Simulation summary

GaN
functional: r²SCAN+rVV10
bulk modulus: 201 GPa
experiment: bulk modulus = 210 GPa (isotropic average of measured elastic constants)

monoclinic LiInW₂O₈ (C2/c, #15)
functional: r²SCAN
bulk modulus: 101 GPa

tetragonal Mg₄CdS₅ (I4̄m2, #119)
functional: r²SCAN
bulk modulus: 60 GPa

alpha-Pt₂Si
functional: r²SCAN
bulk modulus: 228 GPa

Rb2MgCl4 (I4/mmm)
functional: r²SCAN+rVV10
bulk modulus: 26 GPa

tetragonal Ba₃Sn₂ (P4₃2₁2, #96)
functional: r²SCAN
bulk modulus: 28 GPa

RhGe (Pnma)
functional: r²SCAN
bulk modulus: 169 GPa

hexagonal FeIr (P6̄m2, #187)
functional: r²SCAN
bulk modulus: 251 GPa

C15 HfW2 (Fd-3m)
functional: r²SCAN
bulk modulus: 232 GPa

monoclinic In₄SiO₈ (C2/m, #12)
functional: r²SCAN
bulk modulus: 75 GPa

cubic Ta₆AlSb (Pm3̄, #200)
functional: r²SCAN
bulk modulus: 193 GPa

orthorhombic Sc₃AsN (Cmcm, #63)
functional: r²SCAN
bulk modulus: 120 GPa

monoclinic In₅As₃S₃ (Cm, #8)
functional: r²SCAN
bulk modulus: 37 GPa

orthorhombic Ag₂SnTe₃ (Imm2, #44)
functional: r²SCAN+rVV10
bulk modulus: 43 GPa

rhombohedral NiGeF₆ (R3̄, #148)
functional: r²SCAN
bulk modulus: 42 GPa

tetragonal Mn₁₁Pd₂₁ (P4/mmm, #123)
functional: PBEsol
bulk modulus: 173 GPa

tetragonal Zr₂Au₃ (P4/nmm, #129)
functional: r²SCAN+rVV10
bulk modulus: 158 GPa

trigonal SrMg₂As₂ (P3̄m1, #164)
functional: r²SCAN+rVV10
bulk modulus: 53 GPa

cubic Y₄IrGa₁₂ (Im3̄m, #229)
functional: r²SCAN
bulk modulus: 91 GPa

cubic Ca₄Rh₇Sb₆ (Im3̄m, #229)
functional: r²SCAN
bulk modulus: 108 GPa

MgTi3Ni4 (R-3m)
functional: r²SCAN
bulk modulus: 144 GPa

orthorhombic La₂Ti₃O₉ (Pmmm, #47)
functional: r²SCAN
bulk modulus: 198 GPa

Zr8Nb7InC16 (P-1)
functional: r²SCAN
bulk modulus: 260 GPa

monoclinic DyHfF₇ (P2₁, #4)
functional: r²SCAN
bulk modulus: 56 GPa